| formula | space group | theory | average volume per atom [Å3/atom] | measured |
|---|---|---|---|---|
| potassium silver chloride (KAgCl<sub>2</sub>) | P4/mmm | r2SCAN+rVV10 | 25.7 | - |
| chalcopyrite ZnSiP<sub>2</sub> | - | DFT-r2SCAN | 18.9 | - |
| La-Cu-Al compound LaCu<sub>2</sub>Al<sub>3</sub> | P6/mmm | DFT-PBEsol | 17.3 | - |
| Y<sub>2</sub>AsTe | P6<sub>3</sub>/mmc | DFT-r2SCAN | 27.0 | - |
| Tl<sub>3</sub>AsO<sub>4</sub> | P6<sub>3</sub> | DFT-r2SCAN | 21.5 | - |
| Sr-Pd-Ag compound SrPdAg<sub>4</sub> | Cmmm | DFT-r2SCAN | 20.9 | - |
| praseodymium bismuth gold oxide (PrBi<sub>2</sub>AuO<sub>4</sub>) | P4/mmm | DFT-r2SCAN | 17.7 | - |
| LiB<sub>2</sub>O<sub>3</sub>F | R3 | DFT-r2SCAN | 11.1 | - |
| Ca-Mn-Pt compound CaMn<sub>2</sub>Pt<sub>3</sub> | P6/mmm | DFT-r2SCAN | 18.2 | - |
| SbPO4 | P21/m | DFT-r2SCAN | 14.0 | - |
| rubidium lanthanum telluride (RbLa<sub>3</sub>Te<sub>4</sub>) | R-3m | DFT-r2SCAN | 37.6 | - |
| Th-Au compound ThAu | Cmcm | DFT-r2SCAN | 26.1 | - |
| CaPbSb2Br4 | P3m1 | r2SCAN+rVV10 | 34.2 | - |
| cesium sodium molybdenum selenide (CsNaMoSe<sub>4</sub>) | I-4 | r2SCAN+rVV10 | 33.2 | - |
| magnesium ruthenium germanide (Mg<sub>2</sub>Ru<sub>2</sub>Ge) | P4/mbm | DFT-PBEsol | 16.4 | - |
| NaTl2YCl6 | Fm-3m | r2SCAN+rVV10 | 28.5 | - |
| BaSb<sub>2</sub>Te<sub>2</sub>S<sub>2</sub> | Pnma | r2SCANh | 31.3 | - |
| Ba-Rh-Bi compound Ba<sub>8</sub>RhBi | R-3 | DFT-r2SCAN | 55.6 | - |
| lithium calcium palladium antimonide (LiCaPd<sub>2</sub>Sb<sub>2</sub>) | P-3m1 | DFT-r2SCAN | 20.9 | - |
| Na-Ba-Bi compound NaBaBi | P6<sub>3</sub>/mmc | r2SCAN+rVV10 | 36.0 | NaBaBi (P-62m): volume = 36.16 Å³/atom (diffraction) |
| yttrium tin antimonide (YSn<sub>3</sub>Sb<sub>4</sub>) | Pm-3m | DFT-PBE | 30.3 | - |
| barium germanide (BaGe) | Cmcm | r2SCAN+rVV10 | 32.4 | volume = 32.45 Å³/atom (diffraction) |
| molybdenum cobalt phosphide (MoCoP) | P4/nmm | DFT-r2SCAN | 12.1 | - |
| rhombohedral GeSb<sub>2</sub>Te<sub>4</sub> | - | r2SCAN+D4 | 31.2 | - |
| Ba<sub>2</sub>NI | P-3m1 | r2SCAN+rVV10 | 30.6 | - |
| Hf3TcNi2Sb3 | P3m1 | DFT-r2SCAN | 19.6 | - |
| NiSbSe | P2<sub>1</sub>3 | DFT-r2SCAN | 18.9 | volume = 18.79 Å³/atom (diffraction) |
| thorium iridium silicide (ThIrSi) | P6<sub>3</sub>/mmc | DFT-r2SCAN | 20.8 | - |
| gallium aluminum oxide (GaAlO<sub>3</sub>) | R-3 | DFT-r2SCAN | 9.1 | - |
| potassium gold telluride (KAuTe) | Pmma | DFT-r2SCAN | 36.5 | KAuTe (P63/mmc): volume = 30.36 Å³/atom (diffraction) |
| Y-Mg-Cd-In compound YMgCdIn | F-43m | DFT-PBEsol | 23.0 | - |
| CaCuZnSi2 | I-4m2 | DFT-r2SCAN | 16.8 | - |